Computed values

DFT (PBEsol) gives the (001) facet of AlSc2N3 (I4/mmm) (6.5 Å thick layer) a calculated band gap of 0.65 eV.
HSE06 hybrid DFT gives GaAl2As2Sb (Cm) a calculated band gap of 1.47 eV.
DFT-LDA gives the (100) facet of molybdenum diarsenide (MoAs2) (C2/m) (15.8 Å thick layer) a calculated band gap of 0.00 eV. In the lab, bulk MoAs2 (C2/m) shows a band gap of 0 eV (a metal, no gap).
optB88-vdW predicts that a sheet of β-zirconium nitride chloride (2-layer) has a calculated band gap of 1.83 eV. Measurements on bulk ZrNCl (R-3m) find a band gap of 2.5 eV.